Calculated properties

Q: What does PET-MAD-S 1.6 (machine-learned potential) give for TiWN (P3m1, No. 156)?
A: The energy of formation is -0.86 eV/atom.

Task: estimate the hybrid DFT (HSE06) result for a sheet of HfRe2S3Se3 (remark: doubtful).
Answer: electron affinity 4.75 eV

Task: estimate the vdW-DF-C09 result for the Hg_Na defect in eitelite Na2MgC2O6 (1 in 8).
Answer: net spin moment of the cell 1 μB and largest spin moment on one atom 0.444 μB

Task: estimate the DFT (PBE) result for the (11-20) surface of CdZn4Se5 (R3m) (4.0 Å film).
Answer: ionization energy 5.70 eV

Q: What does r2SCAN+rVV10 give for the (11-20) surface of ZrWTi2C4 (R-3m) (4.7 Å film)?
A: The calculated band gap is 0.00 eV.

Q: What does DFT (PBEsol) give for the Au_Mg defect (12-fold site) in Mg2In (P-62m, No. 189) (5.56% Au)?
A: The lattice constant a is 8.291 Å, the lattice constant c is 3.324 Å, the mean distance from the doped site to its 12 nearest neighbours is 3.090 Å and the change in volume per atom is -2.028 %.

Task: estimate the DFT (PBE) result for the MoFeP(010) surface (Pnma, No. 62) (3.6 Å film) (remark: doubtful).
Answer: work function 4.71 eV

Q: What does rev-vdW-DF2 give for the S_Se defect (next to 6 Sb) in GeSb2Se4 (R3m, No. 160) (1 in 16)?
A: The lattice constant a is 4.026 Å, the lattice constant c is 38.75 Å, the mean distance from the doped site to its 6 nearest neighbours is 2.946 Å and the change in volume per atom is -0.604 %.

Q: What does DFT (PBEsol) give for FeSeS (Pmn21) (remark: without LO-TO splitting)?
A: The top optical phonon is 412 cm-1.

Task: estimate the PBE+rVV10L result for the V_Te⁰ defect (next to 1 Bi and 2 Sb) in a sheet of BiSbTe3 (20-atom cell) (remark: doubtful).
Answer: electron affinity 4.39 eV

Task: estimate the r2SCAN+rVV10 result for Mn substituting for Zn (site 2 of 2) in MgHg3Zn2O6 (P3m1) (1 in 6).
Answer: substitution energy -1.06 eV

Task: estimate the hybrid DFT (HSE06) result for HfTiO4 (P2/c, No. 13).
Answer: calculated smallest direct gap 4.454 eV

Q: What does DFT (r2SCAN) give for the KCrS2(11-20) surface (R-3m, No. 166) (7.2 Å film)?
A: The mean distance to the nearest neighbour is 2.532 Å, the distance between the film's outermost nuclei is 6.440 Å and the shortest distance between two atoms is 2.278 Å.

Task: estimate the DFT (PBEsol) result for RuPt (P-6m2, No. 187).
Answer: energy of formation 0.12 eV/atom

Q: What does DFT-LDA give for a neutral Al vacancy in YInAlN3 (P3m1) (24-atom cell) (remark: doubtful: the moment doesn't fit the electron count, so bands are partly filled on this k-mesh)?
A: The net spin moment of the cell is 1.25 μB and the largest spin moment on one atom is 0.140 μB.

Task: estimate the DFT-LDA result for the V_Al⁰ defect in alpha-Al (27-atom cell, from the pure elements) (remark: doubtful: it includes the strain energy of another functional's geometry).
Answer: defect formation energy 0.69 eV
In experiments on Al (Fm-3m), the vacancy formation energy is 0.69 eV (accepted value).

Task: estimate the PBE+D3(BJ) result for the orthorhombic CuSe2(010) surface (15.3 Å film) (remark: doubtful: it includes the strain energy of another functional's geometry).
Answer: surface energy 0.49 J/m2

Q: What does r2SCAN+D3(BJ) give for beta-InSe (P63/mmc)?
A: The lattice constant a is 4.022 Å and the lattice constant c is 16.95 Å.
In the lab, it shows a = 4, c = 16.62 Å (powder, X-ray diffraction).

Q: What does DFT (r2SCAN) give for the TiVC2(10-10) surface (R-3m, No. 166) (5.2 Å film)?
A: The work function is 4.14 eV.

Task: estimate the PBE0 result for the Au_Zn defect in K4ZnAs2 (R-3m, No. 166) (1 in 4).
Answer: calculated gap between filled and empty levels 1.311 eV, net spin moment of the cell 1 μB and largest spin moment on one atom 0.169 μB

Q: What does r2SCAN+D3(BJ)-ATM give for Mg3ZnSnSiO8 (R3m, No. 160)?
A: The calculated band gap is 3.05 eV.

Q: What does vdW-DF give for Sn7S2Se5 (C2/m, No. 12)?
A: The volume is 29.7 Å³/atom.

Q: What does DFT-LDA give for a (100) film of TaW (about 10 Å thick, with Nb for the outermost Ta)?
A: The density of states within about 0.2 eV of the Fermi level is 1.293 states/eV per atom.

Task: estimate the DFT-LDA result for the L11 NiCu(10-10) surface (R-3m, No. 166) (3.5 Å film).
Answer: mean distance to the nearest neighbour 2.353 Å, distance between the film's outermost nuclei 2.442 Å and shortest distance between two atoms 2.291 Å